Computed values

At the r2SCAN+U level, vanadium dioxide(M1) (P2_1/c) shows an energy of a vacancy of O in a face of 2.87 eV.
According to r2SCANh, Ag32BiO16N15S8 (P1) has an energy of formation of 0.0 eV per atom.
At the DFT-r2SCAN level, Li3Ta8Ir8Al3Sn5 (R3m) shows a density of 13.00 g/cm³, an energy above competing phases of 13 meV/atom and a cohesive energy of 6.31 eV/atom.
According to r2SCAN+rVV10, Ca2Pr6O7Br8 (Pmm2) (spin polarization neglected) (remark: 4f levels left out) has a theoretical band gap of 3.3 eV.
According to DFT-HSE06, Sn2Nb2O7 pyrochlore has a theoretical band gap of 1.5 eV. Experimentally, it has a band gap of 2.3 eV (powder, diffuse reflectance absorption edge).
At the DFT-r2SCAN level, Lu7Pt16Cu8Si (P4/mmm) shows a density of 16.08 g/cm³, an energy above competing phases of 62 meV/atom, a cohesive energy of 5.75 eV/atom and a states at Fermi level of 0.20 per eV per atom.
According to DFT-r2SCAN, a neutral N monovacancy (V_N) in CaLuHfN3 (P3_112) has a change of the net moment by a vacancy of 0.00 μB.
According to DFT-r2SCAN, YbPdInGa (Pnma) has a net moment of 0.0 μB per atom.
At the DFT-HSE06 level, BaZn3(NH2)3ClF4 (P1) shows an energy of formation of -1.4 eV per atom.
According to r2SCAN+rVV10, Ti3Te2S4 (P-3m1) has an energy of formation of -1.3 eV per atom.
At the DFT-r2SCAN level, half-Heusler TiRhSb shows a density of 7.96 g/cm³, an energy above competing phases of -278 meV/atom and a cohesive energy of 5.16 eV/atom.
According to r2SCAN+rVV10, Cu3AsTe4 (I-42m) has an energy of formation of 0.0 eV per atom.
According to r2SCAN+rVV10, Al7Sb3Te7 (R3) has a volume of 33 Å³ per atom.
According to DFT-r2SCAN, lithium tantalate (Pnna) has a density of 7.09 g/cm³, an energy above competing phases of 35 meV/atom and a cohesive energy of 6.50 eV/atom. In the lab, LiTaO3 (3m, R3c) shows a density of 7.45 g/cm³ (single crystal).
At the DFT-r2SCAN level, Na3W7N12 (P-31m) shows a density of 10.57 g/cm³, an energy above competing phases of 3 meV/atom, a cohesive energy of 5.87 eV/atom and a states at Fermi level of 0.25 per eV per atom.
At the DFT-r2SCAN level, magnesium sulfide (P4mm) (spin polarization neglected) shows an energy of formation of -1.6 eV per atom. Experimentally, MgS (niningerite, Fm-3m) has a formation enthalpy of -348 kJ/mol, or -1.8 eV/atom (298.15 K).